Within MS1, Mo2Si3C5 in Imm2 is found to have a DOS within ~0.2 eV of EF of 0.296 states/eV per atom.

Neutral As on the Ga site (site 2 of 3) in In4Ga3PAs6 in P1 (28-atom cell) was studied in r²SCAN, where its avg. 1NN radial relaxation around the defect (+ outward, − inward) equals 0.127 Å and its greatest distance moved by any host atom equals 0.170 Å.

Neutral Co on the vanadium site in MgVCo2 in P4/mmm (32-atom cell) was studied in r²SCAN (remark: doubtful), where its avg. 1NN radial relaxation around the defect (+ outward, − inward) equals 0.001 Å and its greatest distance moved by any host atom equals 0.014 Å.

A neutral S vacancy defect (site 2 of 3) in Pt2S3Se in Pm (24-atom cell) was studied in HSE06+D3(BJ), where its calculated maximum gap around the Fermi energy equals 0.431 eV and its calculated energy of the lowest unoccupied state relative to the highest occupied state equals 0.431 eV.

Within r²SCAN, RbEuS2O8 in C2/c is found to have a calculated maximum gap around the Fermi energy of 3.845 eV and a calculated energy of the lowest unoccupied state relative to the highest occupied state of 0.512 eV.

A Ni dopant on a Si site (site 2 of 3) in SrSi6 in Cmcm (1 in 36) was studied in r2SCAN+rVV10, where its substitution energy equals -1.39 eV.

A neutral Pt vacancy defect in Ti2IrPtCu2Al2 in P-4m2 (32-atom cell, from the pure elements) was studied in SOGGA11 (remark: doubtful: it includes the strain energy of another functional's geometry), where its defect formation energy equals 2.97 eV.

Within r2SCAN+rVV10, Ti3AlN2 in P63/mmc is found to have a DOS within ~0.4 eV of EF of 0.440 states/eV per atom.

Within HSE06, a (100) slab of Sc5SiSe4 (about 9 Å thick ({310} on the underlying cubic axes), with Te for the outermost Se) is found to have a calculated band gap of 0.00 eV.

Within vdW-DF-cx, a (11-20) slab of lutetium scandium oxide (LuScO3) in P63/mmc (7.0 Å film) (remark: doubtful: it includes the strain energy of another functional's geometry) is found to have a surface energy σ of 1.53 J m⁻².

Within PBEsol, Fe5Pt2PdNi2(110) surface in Pmmm (8.5 Å film) (remark: doubtful) is found to have a spin polarisation in the vicinity of the Fermi level of -59.36 %.

The (10-10) surface of Pb2CdSe2Te in P-3m1 (11.1 Å film) was studied in r²SCAN, where its calculated direct band gap equals 1.083 eV.

Co2Cu2Al in R-3m was studied in PBEsol+DMFT, where its maximum PM-phase persistent d-shell moment equals 0.367 μ_B, its maximum short-time (τ = 0) d-shell moment equals 1.452 μ_B and its quasiparticle mass renormalization equals 1.607.

Pt2Cu(001) surface in I4/mmm (11.2 Å film) was studied in PBEsol, where its DOS within ~0.2 eV of EF equals 1.437 states/eV per atom.

Zr5Ga3 in I4/mcm was studied in PBEsol, where its DOS within ~0.4 eV of EF equals 1.036 states/eV per atom, its Hill shear modulus equals 53.50 GPa, its VRH Young's modulus equals 139.4 GPa, its elastic constant C11 equals 219.0 GPa, its elastic constant C12 equals 80.59 GPa and its elastic constant C13 equals 70.37 GPa.

RbGaF3 in P-1 was studied in PBEsol (remark: doubtful), where its hole eff. mass (directional harmonic avg.) equals 5.111 mₑ.

A Ga dopant on a Cd site in stannite Cu2CdSnTe4 (1 in 4) was studied in MACE-MPA-0 (machine-learned potential), where its substitution energy equals 0.27 eV.

The (001) surface of ScVO3 in Pnma (10.0 Å film) was studied in GAM, where its calculated band gap equals 0.00 eV.

Within PBEsol+U, Cu substituting for Nb in GdNbO4 in C2/c (25% Cu) is found to have a calculated maximum gap around the Fermi energy of 2.486 eV and a calculated energy of the lowest unoccupied state relative to the highest occupied state of 0.070 eV. In the lab, undoped GdNbO4 (monoclinic fergusonite, C2/c) shows a band gap of 4.93 eV (powder, UV-vis diffuse reflectance).

The (100) surface of NbRhNi in Amm2 (9.6 Å film) was studied in r²SCAN, where its DOS within ~0.2 eV of EF equals 0.743 states/eV per atom.

silver aluminium oxide (AgAlO2) in I-42d was studied in r²SCAN, where its average volume per atom equals 12.7 Å³ per atom. As measured, AgAlO2 (P63/mmc) has a volume of 11.09 Å³/atom (diffraction).

Within HSE06, MgY2Te4(010) surface in C2/m (6.4 Å film) is found to have a calculated direct band gap of 2.128 eV.

A neutral Ti vacancy defect (site 7 of 7) in Ti7VC2N6 in P1 (32-atom cell, from the pure elements) was studied in r²SCAN, where its defect formation energy equals 5.14 eV.

Ni2AgCuIn8(110) surface in P422 (9.3 Å film) was studied in BEEF-vdW (remark: doubtful: it includes the strain energy of another functional's geometry), where its surface energy σ equals 0.51 J m⁻².

The (010) surface of Sr2AlGeP in P21/m (8.5 Å film) was studied in HSE06, where its surface energy σ equals 0.66 J m⁻².

The (001) surface of RaPo in Fm-3m (14.6 Å film) was studied in HSE12, where its calculated band gap equals 2.48 eV.

Within PBEsol+DMFT, TiTaO4(010) surface in P2/c (11.3 Å film) is found to have a calculated band gap of 0.65 eV.

Within r2SCAN+rVV10, the neutral H interstitial in AcCoOsO6 in P312 (27-atom cell) is found to have a DOS within ~0.4 eV of EF of 0.230 states/eV per atom, a spin polarisation in the vicinity of the Fermi level of 92.95 %, a net magnetic moment of the simulation cell (spin only) of 7 μ_B and a largest local spin magnetic moment μ_spin of 1.349 μ_B.

Within HSE12s, N substituting for Se (site 1 of 2) in 4Hb-TaSe2 in P63/mmc (1 in 24) is found to have a DOS within ~0.4 eV of EF of 0.471 states/eV per atom.

Sc6MnAs2 in P-62m was studied in HSE06, where its DOS within ~0.2 eV of EF equals 0.406 states/eV per atom.

A neutral H vacancy defect in Ba8Sb4OH2 in I4/mmm (30-atom cell) was studied in LAK, where its net magnetic moment of the simulation cell (spin only) equals 1 μ_B and its largest local spin magnetic moment μ_spin equals 0.044 μ_B.

Sr2IrAuIn4 in Pm was studied in r²SCAN, where its DOS within ~0.4 eV of EF equals 0.446 states/eV per atom.